Simulation summary

- CsAu3Se2 (#164): HSE06 atomic volume 34.4 Å³/atom; vs experimental value: volume 29.64 Å³/atom (diffraction)